Computed values

Within HSE, rhombohedral Ag2 Ga1 Y4 Zn1 (R-3m, #166) is found to have a theoretical band gap of 0.00 eV. Within GGA-PBEsol, BaSr2O3 (C2/m) is found to have a transverse speed of sound in a polycrystal of 2.991 km/s and an elastic Debye temperature of 377.3 K. tetragonal Pd3 Pt1 Si4 Zr2 (P-4m2, #115) was studied in PET-OMat-S (machine-learned potential), where its volume equals 16.2 Å³/atom. trigonal Mg2 Se3 Te1 Zn2 (P3m1, #156) was studied in GGA-PBEsol, where its formation energy equals -0.80 eV/atom. tetragonal Ba2 O6 Sn1 Ti1 (P4/mmm, #123) (shear strain of +3.6% between the [001] and [110] directions) was studied in HSE, where its theoretical band gap equals 4.04 eV. triclinic ordered Ta0.25Nb0.75P2 (P1, #1) ((001) biaxial strain, ε = +1.2%) was studied in GGA-PBEsol, where its theoretical band gap equals 0.00 eV. Within GGA-PBEsol, Co2AlSn (I4/mmm) is found to have a formation energy of -0.25 eV/atom. rhombohedral As1 S3 Sb3 (R-3m, #166) ((0001) biaxial strain, ε = +0.75%) was studied in rev-vdW-DF2, where its volume equals 25.1 Å³/atom. Fe3Ge (Pm-3m) (+1% uniaxial strain along [001]) was studied in GGA-PBEsol, where its volume equals 11.5 Å³/atom. As measured, unstrained Fe3Ge (P63/mmc) has a volume of 12.21 Å³/atom (diffraction). monoclinic Br1 C1 I1 N1 P1 Sr2 (Pm, #6) was studied in GLLB-SC, where its theoretical band gap equals 4.87 eV. rhombohedral In1 P1 Te1 Zn1 (R3m, #160) was studied in GGA-PBEsol, where its volume equals 26.6 Å³/atom. Within HSE06+BSE, monoclinic Lu1 O7 Ti2 Y1 (C2, #5) (remark: doubtful) is found to have a binding energy of the lowest direct exciton of 1.173 eV, an energy of the lowest bright exciton of 4.468 eV and a refractive index at 589 nm with excitons of 2.075.